SCAN run on B2 La1 O6 Sc1 [R-3], uniaxially strained by -1.5% along [11-20] finished: energy relative to the unstrained structure = 1.342 meV per atom, stress along the uniaxial loading direction (positive for tension) = -2.288 GPa
LDA run on C1 Cr2 N1 [R-3m], spin-unpolarized finished: calculated bandgap = 0.0 eV
PET-OMat-S (machine-learned potential) run on Pt2GeSi [P21/m], +1.5% biaxial strain in the (010) plane finished: volume = 16 Å³ per atom
revPBE run on intermetallic Ti3Ag [Pm-3m] finished: volume = 18 Å³ per atom; vs observed: Ti3Ag (P4/mmm): volume 17.31 Å³/atom (diffraction)
PBE run on Sr2ScRuO6 (strontium scandium ruthenium oxide) [R-3] finished: maximum local spin moment = 1.906 μB; vs observed: Sr2ScRuO6 (P21/c): ordered moment 1.97 μB (for Ru, 3 K, neutron powder diffraction)
LDA run on Al2 As4 B1 In1 [Pm] (remark: without LO-TO splitting) finished: highest optical phonon frequency at Γ = 576 cm-1
PBE run on intermetallic MnGa4 [Im-3m], (001) in-plane biaxial strain of +3.6%, no out-of-plane cell relaxation finished: mean distance to the closest neighbouring atom = 2.488 angstrom, shortest bond length from Ga to its first coordination sphere = 2.488 angstrom, maximum first-shell bond length around gallium = 2.488 angstrom
PBEsol run on intermetallic Fe2CoNi [R-3m] finished: a = 2.481 angstrom, c lattice constant = 24.27 angstrom, ρ = 8.831 g/cc, mean distance to the closest neighbouring atom = 2.477 angstrom
HSE06 run on CsRbCl8 [Pc] finished: calculated bandgap = 3.9 eV
PBE run on Ba1 O6 Pb1 Sr1 Zr1 [F-43m] finished: calculated bandgap = 2.6 eV
MACE-MPA-0 (machine-learned potential) run on InSn [R-3m] finished: volume = 27 Å³ per atom
PBEsol run on ordered Sn0.5Ge0.25Si0.25 [Pmm2] finished: volume = 28 Å³ per atom
SevenNet-l3i5 (machine-learned potential) run on CsVBr3 [P63/mmc], +4.5% biaxial strain in the (10-10) plane, other dimensions held (remark: not the ground state; without LO-TO splitting) finished: highest optical phonon frequency at Γ = 206 cm-1
PBE run on MoP [P-6m2], -3% biaxial strain in the (10-10) plane, other dimensions held finished: lowest Γ-point phonon frequency excluding acoustic modes (imaginary reported as negative) = 436.9 cm-1
PBEsol run on MgZnSSe [P3m1], -0.8% uniaxial strain along [0001] finished: total (electronic + ionic) dielectric constant = 8
HSE03 run on CePdAs [P63/mmc] finished: net spin moment = 0.3 μ_B/atom
PET-OMAD-S+D3(BJ) (machine-learned potential) run on KLiZrS3 [Cmcm] (remark: without LO-TO splitting) finished: highest optical phonon frequency at Γ = 536 cm-1
HSE06@PBE run on HfC [P63mc] finished: calculated direct band gap = 1.582 eV
rev-vdW-DF2 run on PdReS4 (palladium rhenium sulfide) [P2/m] finished: E_form = -0.3 eV atom⁻¹
LDA run on Ga3AlAs4 [P3m1], at 2 GPa finished: electron effective mass = 0.08 m_0
GFN1-xTB (tight binding) run on S2 Se2 Ti1 W1 [P3m1] (remark: doubtful: it relaxed to a cell whose proportions differ from the given one's by over 8%) finished: electronic DOS in a window of about ±0.2 eV centered on the Fermi energy = 0.559 states/eV per atom
r2SCAN run on S3 Se3 Sn2 Zr1, 2D sheet, in the TiSn2S3Se3 lattice (remark: doubtful) finished: IP = 6.3 eV
SevenNet-l3i5 (machine-learned potential) run on Mg2MnZnO4 (magnesium manganese zinc oxide) [P4mm] (remark: not the ground state) finished: c44 = 76.30 GPa, VRH Poisson's ratio = 0.290, polycrystalline longitudinal sound velocity = 6.838 km/s, polycrystalline transverse sound velocity = 3.720 km/s, Debye temperature from elastic constants = 569.0 K
TPSS run on Ag3AsS3 [R3c] finished: electron effective mass = 0.45 m_0